{"compound": "(100) tetragonal Ga3N2As surface", "space_group": "I-4m2", "system": "3.5 Å thick", "method": "PBE+D3(BJ)", "theoretical band gap [eV]": 0.0}
{"compound": "tetragonal LiOH", "space_group": "P4/nmm", "system": "atomically thin sheet, 4-layer stack", "method": "HSE06@PBE", "theoretical band gap [eV]": 5.5}
{"compound": "LiAg", "space_group": "I41/amd", "method": "GGA-PBEsol", "theoretical band gap [eV]": 0.0}
{"compound": "(11-20) rhombohedral HgZnS2 surface", "space_group": "R3m", "system": "7.9 Å thick", "method": "LAK", "theoretical band gap [eV]": 1.9}
{"compound": "monoclinic Bi2Sb2SSe5", "space_group": "Pm", "method": "PBE+D3", "theoretical band gap [eV]": 0.2}
{"compound": "AlV", "space_group": "P-6m2", "method": "GGA-PBE", "theoretical band gap [eV]": 0.0}
{"compound": "CuAu-ordered Ga2AsP", "method": "GGA-PBE", "theoretical band gap [eV]": 0.7, "observed": "Ga2AsP (alloy, F-43m): band gap 2.0 eV (300 K)"}
{"compound": "(110) L10 NiPt surface", "space_group": "P4/mmm", "system": "11.5 Å thick", "method": "GGA-PBE", "theoretical band gap [eV]": 0.0, "observed": "bulk Pt0.5Ni0.5 (alloy, disordered fcc, Fm-3m): band gap 0 eV (a metal, no gap)"}
{"compound": "(110) thortveitite-type In2Ge2O7 surface", "system": "10.5 Å thick", "method": "PBE0@PBE", "theoretical band gap [eV]": 4.1, "observed": "bulk In2Ge2O7 (C2/m): band gap 4.43 eV"}
{"compound": "(001) tetragonal Cs2CdF4 surface", "space_group": "I4/mmm", "system": "14.9 Å thick", "method": "GGA-PBE", "theoretical band gap [eV]": 4.0}
{"compound": "monoclinic Ta2As3P", "space_group": "C2/m", "method": "GGA-PBE", "theoretical band gap [eV]": 0.0}
{"compound": "chalcopyrite AgInS2", "space_group": "I-42d", "method": "LDA", "remark": "doubtful: the gap is so narrow that the bands may be crossed or inverted", "theoretical band gap [eV]": 0.1, "observed": "band gap 1.87 eV (300 K)"}